Formula  Symmetry  System  measured  Method  Remark  Result
Ge11Sn3  #8  -  -  r²SCAN  -  enthalpy of formation 0.04 eV atom⁻¹
β′-MgAg  -  +3% strain along [110], no Poisson relaxation  -  PBE+SOC  without LO-TO splitting  highest Γ-point phonon frequency 212 cm-1
InGaN2  #156  -1.5% strain applied along the [1-100] axis  In0.5Ga0.5N (alloy, wurtzite, P63mc): band gap = 1.75 eV (film, 295 K, optical absorption)  HSE06@PBE  -  theoretical E_gap 1.11 eV
lithium  #229  -  C44 = 10.8 GPa (bcc, 78 K), plasma energy = 6.4 eV (by fitting optical data), Poisson's ratio = 0.36 (bcc, 298 K)  PBEsol  -  elastic modulus C44 10.69 GPa; polarization-averaged intraband plasma energy 6.717 eV; orientationally averaged ρλ figure of merit 9.383 10⁻¹⁶ Ω m²; Hill-averaged Poisson ratio 0.360
Si2GeN4  #11  -2% strain applied along the [100] axis  -  LDA  -  mh* (harmonic average over directions) 1.101 m_e; energy relative to the unstrained structure 3.583 meV atom⁻¹; applied uniaxial stress (σ > 0 for tension) -5.101 GPa
wurtzite SiGe  P63mc  -1.2% uniaxial strain along [0001]  -  LDA  -  min. optical phonon freq. at Γ (imag. as negative) 68.71 cm-1
IrNi3CuAl5  P4mm  -  -  SevenNet-0 (machine-learned potential)  -  compression modulus 158 GPa
ScPbSe2I  #119  -  -  RPBE+SOC  -  enthalpy of formation -0.88 eV atom⁻¹
Ni4GeSi3  #6  -  -  LDA  -  mean atomic volume 11.9 Å³ per atom
Ti2CO2  #119  +2% strain applied along the [100] axis  -  PET-MAD-S 1.6 (machine-learned potential)  without LO-TO splitting  highest Γ-point phonon frequency 744 cm-1
InAl3O6  #155  (0001)-plane biaxial strain: +2%  -  PET-OMAD-S+D3(BJ) (machine-learned potential)  -  mean atomic volume 9.7 Å³ per atom
indium antimonide  #166  -  -  PBE  -  mean density of states in a window of roughly ±0.2 eV centred on EF 0.597 states/eV per atom; average electron speed at the Fermi level 11.21 10⁵ m/s